DFT results

We ran r2SCAN+rVV10 on IrSi(100) surface (P2$_{1}$/c) (4.2 Å thin film) and found that its vacuum work function is 5.30 eV. When IrSi (Pnma) is measured, the work function is 5.08 eV (photoemission in UHV).
When a (101) slab of RhNb (around 11 angstroms thick, outermost niobium swapped out for vanadium) is calculated with HSE06 hybrid DFT (remark: doubtful: the cells may differ in a second way, such as a distortion that only some of them made, so their differences needn't come from the stated change), the vacuum work function is 4.15 eV.
When a (110) slab of Al$_{3}$CuFe$_{2}$ (around 8 angstroms thick, outermost copper swapped out for manganese) is calculated with r2SCAN meta-GGA (remark: doubtful), the vacuum work function is 4.51 eV.
We ran HSE06 hybrid DFT on a (10-10) film of PrCd2 (about 9 Å thick) and found that its vacuum work function is 4.35 eV.
When Zn$_{4}$IrY$_{5}$(110) surface (P4/mmm) (7.4 Å thin film) is calculated with DFT (PBEsol), the vacuum work function is 3.59 eV.
We ran DFT (PBEsol) on a (110) film of Mg3Zn2In (about 9 Å thick (on the ordered crystal's own axes)) and found that its vacuum work function is 3.78 eV.
When Al$_{5}$PdRh$_{4}$(110) surface (P4/mmm) (4.2 Å thin film) is calculated with r2SCAN meta-GGA, the vacuum work function is 4.86 eV.
When the (101) surface of Sc5Au4In (P4/mmm) (13.2 Å film) is calculated with DFT-LDA, the vacuum work function is 3.86 eV.
We ran WC on Ga$_{3}$ZnY$_{3}$Ge$_{2}$(10-10) surface (P-62m) (18.3 Å thin film) and found that its vacuum work function is 3.06 eV.
We ran MS-PBEl on Ba$_{2}$O(100) surface (P4/nmm) (5.1 Å thin film) and found that its vacuum work function is 2.03 eV.
When a (100) film of Ag8Cu (about 9 Å thick ({731} on the underlying cubic axes), with Zn for the outermost Ag) is calculated with DFT (PBEsol), the vacuum work function is 4.24 eV.
We ran HSE06 hybrid DFT on Sc$_{2}$La$_{2}$Sb$_{2}$P(100) surface (I4/mmm) (7.2 Å thin film) and found that its vacuum work function is 3.22 eV.
We ran r2SCAN+SOC on WTa$_{3}$(0001) surface (R-3m) (4.7 Å thin film) and found that its vacuum work function is 3.66 eV.
We ran TASK on the (110) surface of CaYIr (F-43m) (21.4 Å film) (remark: doubtful) and found that its vacuum work function is 2.38 eV.
When an isolated sheet of SnVZrSe$_{6}$ (Cm) (1L nanosheet) is calculated with HSE06+D3(BJ) (remark: doubtful), the vacuum work function is 6.24 eV.
When the (100) surface of Mg2LaPd2 (I4/mmm) (10.3 Å film) is calculated with rVV10, the vacuum work function is 3.73 eV.
We ran r2SCAN meta-GGA on the (10-10) surface of La2Fe3 (P-3m1) (7.0 Å film) (remark: doubtful) and found that its vacuum work function is 3.09 eV.
We ran r2SCAN meta-GGA on a (110) film of YAuAgIn (about 10 Å thick, with Cu for the outermost Ag) and found that its vacuum work function is 3.73 eV.
We ran r2SCAN meta-GGA on Sc$_{2}$La$_{2}$Ge$_{2}$N(100) surface (I4/mmm) (10.9 Å thin film) and found that its vacuum work function is 3.08 eV.
We ran r2SCAN meta-GGA on InPt$_{3}$(100) surface (I4/mmm) (4.1 Å thin film) and found that its vacuum work function is 4.99 eV.
We ran DFT (PBEsol) on the (101) surface of YHfNi (P4/nmm) (14.6 Å film) and found that its vacuum work function is 2.88 eV.
When a (100) slab of AlZn$_{2}$Cu (≈9-Å-thick layer with the outermost Al substituted by Ga, indices in the ordered crystal's lattice basis) is calculated with DFT (PBEsol), the vacuum work function is 4.51 eV.
We ran DFT (PBEsol) on Pd$_{4}$MnTi$_{3}$(110) surface (P4/mmm) (6.5 Å thin film) and found that its vacuum work function is 4.54 eV.
We ran DFT-LDA on an isolated sheet of VMo$_{3}$Se$_{7}$Te (Cm) (1L nanosheet) (remark: doubtful) and found that its vacuum work function is 5.52 eV.
We ran BEEF-vdW on a (110) slab of ZnIr$_{4}$Fe (with a thickness of about 8 Å) (remark: not the ground state) and found that its vacuum work function is 5.34 eV.
We ran HSE06 hybrid DFT on NbZr$_{2}$Si$_{2}$(101) surface (P4/mbm) (11.4 Å thin film) and found that its vacuum work function is 3.61 eV.
When A15 Cr(001) surface (8.4 Å thin film) is calculated with DFT-LDA, the vacuum work function is 5.11 eV. Measurements on Cr (Im-3m) find a work function of 4.5 eV (in vacuum).
When SnAgSc(10-10) surface (P6$_{3}$mc) (7.9 Å thin film) is calculated with r2SCAN meta-GGA, the vacuum work function is 4.45 eV.
When the (110) surface of Y5Bi4Se (I4/m) (13.7 Å film) is calculated with r2SCAN meta-GGA, the vacuum work function is 3.68 eV.
We ran DFT (PBEsol) on the (110) surface of CuInSn (F-43m) (4.5 Å film) and found that its vacuum work function is 4.28 eV.
We ran HSE06 hybrid DFT on a (0001) film of Co (about 10 Å thick, with Ir for the outermost Co) and found that its vacuum work function is 5.41 eV.
When the (11-20) surface of BaSrAu4 (P6/mmm) (7.1 Å film) is calculated with PBEsol+D3(BJ), the vacuum work function is 3.33 eV.